compound, space group, case, functional, remark, result, observed
Hg3Zn3Se4Te2, "P3m1, #156", uniaxially strained by -1.5% along [0001], HSEsol, -, theoretical energy gap 0.48 eV, -
TaCoSi, "P-42m, #111", -, r2SCAN meta-GGA, -, cell volume per atom 15.0 Å³ per atom, -
SrCaMgAl7, "P-4m2, #115", -, PET-OMat-S (machine-learned potential), -, cell volume per atom 22.4 Å³ per atom, -
Sr3MgFe2O9, "P-3m1, #164", (0001) in-plane biaxial strain of -1.5%, MACE-MPA-0 (machine-learned potential), -, strain energy 4.161 meV per atom; mean in-plane normal stress in the tension-positive convention -3.720 GPa, -
antiferrodistortive SrTiO3, -, (110) in-plane biaxial strain of -0.75%, HSE06 hybrid DFT, -, cell parameter a 5.503 Å; cell parameter along the c axis 7.741 Å; volumetric mass density 5.199 g/cm^3; mean nearest-neighbour distance 2.091 Å; distance from oxygen to the closest atom in its first coordination shell 1.934 Å; longest O–X distance (X = first-shell neighbor) 1.959 Å, "unstrained SrTiO3 (I4/mcm): a = 5.507, c = 7.796 Å (50 K); unstrained SrTiO3 (Pm-3m): density = 5110 kg/m³ (298 K)"
Cu4In2Sn, "R-3m, #166", in the Au4In2Sn lattice, DFT (PBEsol), doubtful, density of states within about 0.2 eV of the Fermi energy 0.374 states/eV per atom, -
CaTe2O5, "C2/c, #15", -, MACE-MPA-0+D3(BJ) (machine-learned potential), -, lowest ω_opt(Γ) (< 0 if imaginary) 28.81 1/cm, -
ordered MgHf0.5Zr0.5N2, "P2/m, #10", (001) in-plane biaxial strain of -1%, r2SCAN meta-GGA, -, directionally averaged hole effective mass (harmonic mean) 0.485 m0; strain energy 3.402 meV per atom; mean in-plane normal stress in the tension-positive convention -4.896 GPa, -
Cs2GeClBr3, "Immm, #71", -, GAM, -, strong-absorption onset (α = 10 μm⁻¹) 2.356 eV; n at 589 nm 2.472; n at 193 nm 1.641; absorption index k at 193 nm 0.694, -
BaPbSn2O6, "Amm2, #38", -, SevenNet-l3i5 (machine-learned potential), -, bulk elastic modulus 123 GPa, -
Sc4PtNi2Ga, "R-3m, #166", -, vdW-DF2, -, theoretical energy gap 0.00 eV, -
LuScH2Br4, "P-6, #174", -, SevenNet-l3i5+D3(BJ) (machine-learned potential), -, Hill-averaged shear modulus GH 20.69 GPa; polycrystalline Young's modulus (Hill) 52.23 GPa; max. Γ phonon freq. (computed cell) 1498 1/cm; total-energy difference E − E(ordered P-6m2) -4.895 meV per atom; Hill-averaged Poisson ratio 0.262, -
RuPd2Pt6, "Immm, #71", -, r2SCAN meta-GGA, doubtful, spin polarization near EF -5.28 %, -
Ni2PtSi, "Pmma, #51", -, MACE-MPA-0 (machine-learned potential), without LO-TO splitting, highest-frequency Γ mode without LO–TO splitting 305 1/cm, -
Mo2W5, "R-3m, #166", -, DFT-LDA, -, density of states within about 0.2 eV of the Fermi energy 0.527 states/eV per atom, -
FeZn2Al6, P-62m, -, PET-OMat-S (machine-learned potential), -, Hill-averaged shear modulus GH 35.69 GPa; polycrystalline Young's modulus (Hill) 93.80 GPa; elastic tensor component C11 157.7 GPa; elastic tensor component C12 58.10 GPa; elastic tensor component C13 56.44 GPa; elastic tensor component C33 111.1 GPa, -
MoH3F3, "R3m, #160", -, PBEsol+DMFT, -, largest paramagnetic-state d-shell local moment at long times 0.000 μB; maximum equal-time d-shell moment 1.311 μB, -
C18H8N4Te2, "C2/m, #12", -, r2SCAN+D3(BJ), -, density of states within about 0.4 eV of the Fermi energy 0.129 states/eV per atom, -
Ag5Cu3, "I4mm, #107", -, HSE06 hybrid DFT, -, density of states within about 0.2 eV of the Fermi energy 0.210 states/eV per atom; elastic tensor component C11 128.3 GPa; elastic tensor component C12 79.57 GPa; elastic tensor component C13 90.64 GPa; elastic tensor component C33 115.5 GPa; elastic tensor component C44 48.93 GPa, -
Mn2GeI6, "P-31m, #162", -, vdW-DF-C09, -, maximum local spin moment 4.592 μB, -
Nb3CAs, Cmcm, -, r2SCAN meta-GGA, -, density of states within about 0.2 eV of the Fermi energy 0.502 states/eV per atom; Hill-averaged shear modulus GH 82.98 GPa; polycrystalline Young's modulus (Hill) 219.4 GPa; Hill-averaged Poisson ratio 0.322; polycrystalline P-wave velocity 6.217 km s⁻¹; transverse wave speed cT in a polycrystalline solid 3.186 km s⁻¹, -
BaSr2MgAs2O, "I4mm, #107", in the BaSr2MgSb2O lattice, HSE06 hybrid DFT, doubtful, directionally averaged hole effective mass (harmonic mean) 0.447 m0, -
MgGeH6, R-3, -, SevenNet-l3i5 (machine-learned potential), -, cell volume per atom 10.5 Å³ per atom, -
CoRh3P4S4, R3, -, GW (G0W0 from r2SCAN), -, theoretical direct band gap 2.112 eV, -